DFT results

[HSE06 hybrid DFT] CsAsTeO6 (P4122): computed band gap = 1.98 eV
[HSE06 hybrid DFT] KLiS (P63/mmc): computed band gap = 3.83 eV
[HSE06 hybrid DFT] titanium oxide TiO2 (C2/m): computed band gap = 4.05 eV; vs observed: TiO2 (TiO2(B)): band gap 3.0 eV (n-type)
[HSE06 hybrid DFT] Pb2SnF6 (P4/nmm): computed band gap = 4.37 eV
[DD-r²SCANH with spin-orbit coupling] cadmium hafnium nitride CdHfN2 (P3m1): computed band gap = 2.19 eV
[HSE06 hybrid DFT] K2MoO4 (Fd-3m): computed band gap = 6.14 eV
[r2SCAN meta-GGA] Li2ThHg (Fm-3m): computed band gap = 0.00 eV
[HSE06 hybrid DFT] K3InP2 (Ibam): computed band gap = 1.63 eV
[HSE06 hybrid DFT] lead oxide Pb2O3 (Pcca): computed band gap = 1.02 eV
[HSE06 hybrid DFT] ilmenite-type AgSbO3: computed band gap = 1.82 eV; vs observed: band gap 2.5 eV (ilmenite, ceramic, 300 K, spectroscopic ellipsometry)
[DD-r²SCANH] HBO2 (P212121): computed band gap = 11.10 eV
[r²SCANh] copper iron sulfide CuFeS2 (I-42d): computed band gap = 1.32 eV; vs observed: band gap 0.53 eV
[r2SCAN meta-GGA] lithium magnesium manganese nitride Li2Mg3Mn2N4 (Pmm2): computed band gap = 0.41 eV
[HSE06 hybrid DFT] calcium silver oxide CaAg2O2 (P41212): computed band gap = 2.32 eV
[r2SCAN meta-GGA] Ni3MgGeSe2 (R-3m): computed band gap = 0.00 eV
[HSE06 hybrid DFT] copper manganese telluride Cu2MnTe2 (R-3m): computed band gap = 0.69 eV
[r²SCAN+U+rVV10] silver iron chloride AgFe2Cl7 (C2/c): computed band gap = 0.85 eV
[r²SCAN+U] cadmium zinc iron oxide Cd4ZnFe2O7 (C2/m): computed band gap = 0.07 eV
[HSE06 hybrid DFT] lithium indium tin oxide LiInSnO4 (Imma): computed band gap = 3.87 eV
[r²SCAN+rVV10] copper beryllium carbide CuBe8C4 (Pm-3m): computed band gap = 0.00 eV
[r²SCAN+rVV10] OsO2F (C2): computed band gap = 0.30 eV
[r2SCAN meta-GGA] YCrOSe2 (C2/m): computed band gap = 0.00 eV
[HSE06 hybrid DFT] sodium zinc sulfide Na2ZnS2 (I-42d): computed band gap = 3.51 eV
[DD-r²SCANH] C5N4Cl8 (P-4): computed band gap = 8.92 eV